Computed values

Calculations on MnKCl4 [Aea2, #41] with r2SCAN+U yield a mean atomic volume of 31.0 Å³/atom.

With PBE, we obtain for Hf2B2C [R-3m, #166] a mean atomic volume of 11.0 Å³/atom.

With r2SCAN, we obtain for TiFe2O6 [P3, #143] a mean atomic volume of 9.8 Å³/atom.

With PBEsol, we obtain for CuY2NaGe2 [Pmc21, #26] a mean atomic volume of 20.2 Å³/atom.

Calculations on Cr2MnSeS3 [Cm, #8] with r2SCAN yield a mean atomic volume of 18.6 Å³/atom.

Calculations on Rb5I3BrCl [Imm2, #44] with r2SCAN+rVV10 yield a mean atomic volume of 44.2 Å³/atom.

With r2SCAN+rVV10, we obtain for WNb2TaS8 [Cm, #8] a mean atomic volume of 19.2 Å³/atom.

With r2SCAN, we obtain for Cu3Ge4ReO12 [R-3, #148] a mean atomic volume of 9.7 Å³/atom.

Calculations on CuLi3KBr5 [P21, #4] with r2SCAN+rVV10 yield a mean atomic volume of 27.0 Å³/atom.

Calculations on RhAlSr2O6 [Fm-3m, #225] with r2SCAN yield a mean atomic volume of 11.3 Å³/atom.

With r2SCAN, we obtain for Pd5Co3Fe8 [Pm-3m, #221] a mean atomic volume of 13.1 Å³/atom.

With r2SCAN, we obtain for FeBaOSI [C2/m, #12] a mean atomic volume of 29.4 Å³/atom.

Calculations on As2O3 [P42/mbc, #135] with PBE yield a mean atomic volume of 13.8 Å³/atom. Measurements on As2O3 (P21/c) find a volume of 15.41 Å³/atom (diffraction).

Calculations on CoZr6Sb2 [P-62m, #189] with PBE yield a mean atomic volume of 21.3 Å³/atom.

Calculations on Al8Re4La [I4/mmm, #139] with r2SCAN yield a mean atomic volume of 16.6 Å³/atom.

Calculations on NiLiRb2F6 [C2/m, #12] with r2SCAN+U yield a mean atomic volume of 13.8 Å³/atom.

With r2SCAN, we obtain for Ba2SrP2O8 [R-3m, #166] a mean atomic volume of 14.2 Å³/atom.

Calculations on VTl3O4 [Pmn21, #31] with r2SCAN yield a mean atomic volume of 19.7 Å³/atom.

Calculations on BiAg2SbSe4 [R-3m, #166] with r2SCAN+rVV10 yield a mean atomic volume of 23.9 Å³/atom.

With r2SCAN, we obtain for Os2SbAsTe2 [P21, #4] a mean atomic volume of 21.4 Å³/atom.

With HSE06, we obtain for NbBO4 [I41/amd, #141] a mean atomic volume of 8.8 Å³/atom. As measured, NbBO4 (I41/amd) has a volume of 8.81 Å³/atom (diffraction).

With r2SCAN, we obtain for RbKCeTaO5 [P4/nmm] a mean atomic volume of 17.2 Å³/atom.

With r2SCAN, we obtain for D019 ZrNi3 [P63/mmc] a mean atomic volume of 12.8 Å³/atom. As measured, it has a volume of 13.27 Å³/atom (diffraction).

Calculations on Na3MnThCl9 [C2/m] with r2SCAN+U+rVV10 yield a mean atomic volume of 25.8 Å³/atom.

Calculations on Ba2MgB2O6 [R-3m, #166] with PBE yield a mean atomic volume of 12.8 Å³/atom. Experiment gives it a volume of 12.38 Å³/atom (diffraction).

With PBE, we obtain for HfK2Se3 [Cmc21, #36] a mean atomic volume of 33.4 Å³/atom.

Calculations on PtTl2F6 [P-3m1, #164] with HSE06 yield a mean atomic volume of 17.6 Å³/atom.

Calculations on In3Sc [I4/mmm, #139] with r2SCAN yield a mean atomic volume of 22.8 Å³/atom. Experiment gives In3Sc (Pm-3m) a volume of 22.18 Å³/atom (diffraction).

With r2SCAN+rVV10, we obtain for AlCuCs2Cl6 [I-42m, #121] a mean atomic volume of 34.7 Å³/atom.

With r2SCANh, we obtain for AlZnIrTi [F-43m, #216] a mean atomic volume of 14.2 Å³/atom.

Calculations on CuLuS2 [P3m1, #156] with HSEsol yield a mean atomic volume of 19.2 Å³/atom. When CuLuS2 (Pnma) is measured, the volume is 20.06 Å³/atom (diffraction).

With r2SCAN, we obtain for ErLiF4 [I41/a, #88] a mean atomic volume of 11.6 Å³/atom.